When CaMgH4 in P21/m (-1.5% biaxial strain in the (010) plane) is calculated with HSE06@PBE, the calculated band gap E_g is 3.3 eV.
We ran TPSS on ordered Ge0.375Si0.625 in P3m1, no. 156 (+2.25% [1-100]/[0001] shear strain) and found that its calculated band gap E_g is 0.4 eV.
When α-cristobalite silica (under biaxial strain of +1.2% in the (001) plane) is calculated with revPBE+D3(BJ), the calculated band gap E_g is 5.8 eV. Experimentally, unstrained SiO2 (phase not stated) has a band gap of 9.0 eV (300 K).
When Li2TiWO6 in P4/mmm, no. 123 is calculated with HSE03, the calculated band gap E_g is 1.1 eV.
We ran DFT (r2SCAN) on WReTe4 in P-6m2 (at 3 GPa) and found that its calculated band gap E_g is 0.0 eV.
When ordered Mg0.5Cd0.5SnO3 in R3, no. 146 is calculated with HSE06@PBE, the calculated band gap E_g is 3.3 eV.
When AgO4I in I-42m (+1.6% biaxial strain in the (001) plane) is calculated with HSE06@PBE, the calculated band gap E_g is 1.8 eV. Measurements on unstrained AgO4I (I41/a) find an optical gap of 1.69 eV (powder, direct, UV-vis diffuse reflectance).
We ran WC on a freestanding sheet of HfSn3S8 and found that its calculated band gap E_g is 0.6 eV.
When silver bismuth sulfide in R-3m, no. 166 (using the AgBiSe2 cell parameters) is calculated with DFT-PBEsol, the calculated band gap E_g is 0.4 eV. Experiment gives unstrained AgBiS2 (phase not stated) a band gap of 0.9 eV (reflectivity).
When AuAg3In2 in P-6m2, no. 187 is calculated with WC, the calculated band gap E_g is 0.0 eV.
When γ-GaSe in R3m (-1.5% biaxial strain in the (0001) plane) is calculated with HSE06@PBE, the calculated band gap E_g is 1.8 eV. As measured, unstrained GaSe (R3m) has a band gap of 2.1 eV (Photoluminescence).
We ran DFT-PBEsol on ordered Al0.5Ga0.5N in R-3m, no. 166 (using the ScGaN2 cell parameters) and found that its calculated band gap E_g is 1.1 eV.